Calculated properties

rhombohedral InGaSeTe (space group R3m, rhombohedral) | PET-OMAD-S+D3(BJ) (machine-learned potential) (remark: without LO-TO splitting) | top optical phonon: 258 cm⁻¹
HfZrS4, isolated sheet | LAK | electron affinity: 5.1 eV
Sr2RuPbO6 (space group I4/m) | PBE (remark: doubtful: it includes the strain energy of another functional's geometry) | energy of formation: -1.7 eV per atom
cubic Ti3In (space group Pm-3m, cubic) | PBEsol | density of states within about 0.2 eV of the Fermi level: 1.048 states/eV per atom | mean Fermi velocity: 2.166 10⁵ m/s
body-centered cubic nickel | LAK | density of states within about 0.2 eV of the Fermi level: 0.984 states/eV per atom | mean Fermi velocity: 4.362 10⁵ m/s | spin polarisation near the Fermi level: -72.06 % | largest spin moment on one atom: 0.666 μB [experiment: Ni (fcc, Fm-3m): ordered moment 0.6 μB (for Ni, 0 K, neutron diffraction)]
trigonal In4GaAlP6 (space group P3m1, trigonal) | RPBE (remark: doubtful: it includes the strain energy of another functional's geometry) | energy of formation: -0.3 eV per atom
tetragonal SnCdO2 (space group P4mm, tetragonal), at 6 GPa | PBE+D3(BJ) | lattice constant a: 3.922 Å | lattice constant c: 3.855 Å | density: 7.370 g/cm³ | mean distance to the nearest neighbour: 2.199 Å | shortest distance from O to its first shell of neighbours: 2.183 Å | longest distance from O to its first shell of neighbours: 2.245 Å
orthorhombic Hf4ZrCN4 (space group Imm2, orthorhombic) | r2SCAN | volume: 12 Å³ per atom
orthorhombic WMo3Se8 (space group Pmm2, orthorhombic), +1.5% biaxial (010) strain at constant perpendicular cell length | GLLB-SC | hole mass (harmonic mean over directions): 0.937 m_e
monoclinic Zr2SnPtS8 (space group C2/c, monoclinic) | PBE | mean electron mass: 0.73 electron masses
cubic CsHfF3 (space group Pm-3m, cubic) | CHGNet 0.3.0 (machine-learned potential) | bulk modulus: 59 GPa
rhombohedral CdZnSSe (space group R3m, rhombohedral), +1% biaxial (0001) strain at constant perpendicular cell length | PET-OMat-S (machine-learned potential) (remark: without LO-TO splitting) | top optical phonon: 255 cm⁻¹
monoclinic MgIn2S2Se2 (space group C2, monoclinic) | PET-OMat-S (machine-learned potential) (remark: without LO-TO splitting) | top optical phonon: 311 cm⁻¹
hexagonal In2AsBr (space group P-6m2, hexagonal) | LDA (remark: doubtful: it includes the strain energy of another functional's geometry) | energy of formation: -0.2 eV per atom
Pd3Fe (space group Pm-3m), on the lattice of Ni3Fe | PBEsol | bulk modulus: 682 GPa [experiment: Pd3Fe (atomically ordered cubic (Cu3Au type), Pm-3m): bulk modulus 188 GPa (single crystal, high-pressure single-crystal neutron diffraction)]
orthorhombic CoAg (space group Cmmm, orthorhombic) | PBEsol | net moment: 0.8 μB per atom
rokühnite (H4FeO2Cl2) | PBE+U | net moment: 0.4 μB per atom [experiment: saturation moment per atom 0.4722 μB (in a saturating field, 4 K, static-field magnetization)]
monoclinic AgBi2S3Br (space group P21/m, monoclinic), under uniaxial strain of +2.4% in the [100] direction, other dimensions fixed | MS2 (remark: doubtful) | hole mass (harmonic mean over directions): 0.533 m_e
trigonal YLuO3 (space group P3m1, trigonal), ε_biax = -3% in the (0001) plane | PBE | lattice constant a: 3.528 Å | lattice constant c: 6.060 Å | density: 7.926 g/cm³ | mean distance to the nearest neighbour: 2.217 Å | shortest distance from Lu to its first shell of neighbours: 2.126 Å | longest distance from Lu to its first shell of neighbours: 2.344 Å
monoclinic Ga5P2As2Sb (space group Cm, monoclinic), ε_biax = +2% in the (001) plane | PBEsol | lattice constant a: 13.52 Å | lattice constant b: 4.082 Å | lattice constant c: 9.789 Å | density: 4.883 g/cm³ | mean distance to the nearest neighbour: 2.421 Å | shortest distance from P to its first shell of neighbours: 2.364 Å
IrCu3 (space group Cmmm), at 4 GPa | LDA | density of states within about 0.2 eV of the Fermi level: 0.523 states/eV per atom | mean Fermi velocity: 5.271 10⁵ m/s
MnCdPI (space group P3m1) | PET-OMat-S (machine-learned potential) | volume: 24 Å³ per atom
melilite-type Ba2CdGe2O7 | AM05 | hole mass (harmonic mean over directions): 3.175 m_e
Ti2PtNiGe2 (space group P-4m2) | r²SCANh | theoretical band gap: 0.9 eV